Ni$_4$H$_3$ (Cmmm); r²SCAN; volume: 6.8 Å³ per atom
Zr$_3$Si$_2$ (P4/mbm); GGA-PBEsol; volume: 18.2 Å³ per atom
SrAg2GeS4 (I-42m); r²SCAN; volume: 22.5 Å³ per atom
LiAg$_2$AsTeS$_3$ (Pmn2$_1$); r²SCAN; volume: 24.1 Å³ per atom
Sc$_3$HfN$_4$ (Cmmm); r²SCAN; volume: 11.4 Å³ per atom
Ag3SbTe4 (I-42m); r²SCAN; volume: 33.2 Å³ per atom
La$_2$Lu$_6$Ga (I4/mmm); r²SCAN; volume: 29.2 Å³ per atom
RbBiF$_4$ (Pnma); r²SCAN; volume: 16.0 Å³ per atom
ZnAl$_3$GeN$_5$ (C222$_1$); r²SCAN; volume: 10.8 Å³ per atom
ZnScGaS4 (I-4); r²SCAN; volume: 22.8 Å³ per atom
NbS$_2$ (P6$_3$/mmc); r2SCAN+rVV10; volume: 19.4 Å³ per atom
C14 Laves phase ScTc$_2$; r²SCAN; volume: 16.8 Å³ per atom
KLu$_2$CuO$_4$ (P-3m1); r²SCAN; volume: 14.8 Å³ per atom
Hg$_2$ZnTe$_3$ (Cmc2$_1$); r²SCAN; volume: 32.9 Å³ per atom
WCoB (Pnma); GGA-PBEsol; volume: 10.0 Å³ per atom; vs measured: volume = 10.20 Å³/atom (diffraction)
ScIn$_5$S$_9$ (P6$_3$cm); r2SCAN+rVV10; volume: 22.4 Å³ per atom
HfCuSn (P6$_3$mc); r²SCAN; volume: 18.4 Å³ per atom
PdPtTeSe (P4$_2$2$_1$2); HSE; volume: 22.2 Å³ per atom
ZnZr$_4$N$_6$ (C2/m); GGA-PBEsol; volume: 12.8 Å³ per atom
LaSb$_3$Te$_7$Se$_2$ (C222$_1$); r²SCAN; volume: 36.0 Å³ per atom
Ta5C4S2 (R-3m); r2SCAN+D4; volume: 13.2 Å³ per atom
Nb$_5$C$_4$N (P-6m2); r²SCAN; volume: 11.2 Å³ per atom
TiSnSi$_2$Se$_6$ (P-31c); r2SCAN+rVV10; volume: 24.8 Å³ per atom
YSbSe$_3$ (Pnma); r²SCAN; volume: 26.6 Å³ per atom